formula; space group; case; theory; remark; result; measured
Cu2 Ge1 Te4 Zn1; Pc; temperature: 300; Boltzmann equation in r2SCAN+rVV10; -; "Tr(κL)/3 at 300 K from DFT (r2SCAN) and the Boltzmann transport equation 8.12 W/mK; lowest directional κL at 300 K (r2SCAN, phonon BTE) 7.72 W/mK; ratio of maximum to minimum directional lattice thermal conductivity at 300 K from the Boltzmann transport equation with the r2SCAN functional 1.10; r2SCAN Boltzmann-equation mean phonon linewidth relative to frequency at 300 K 1.16 %; proportion of κL due to wave-like phonon tunnelling at 300 K (Boltzmann equation, r2SCAN) 1.47 %"; Cu2 Ge1 Te4 Zn1 (I-4): thermal conductivity = 3.8 W/(m K) (295 K, less the electrons' part, lattice part)
aluminum chromium zirconium nitride (Al₃CrZr₂₄N₃₂); Pm3̄m; -; r2SCAN; the magnetic order is undecided; "maximum on-site magnetic moment 2.38 μB; saturation magnetisation μ_0M_s 0.05 T; absolute value of the spin polarization at EF 2 %"; -
Sc5Ge3; P63/mcm; -; r2SCAN; -; average volume per atom 20 Å^3/atom; -
ThReCo intermetallic; Imma; -; r2SCAN; -; "maximum on-site magnetic moment 1.52 μB; saturation magnetisation μ_0M_s 0.00 T; absolute value of the spin polarization at EF 0.00 %; energy by which FM order is favored over the best competing order -42 meV per magnetic atom"; -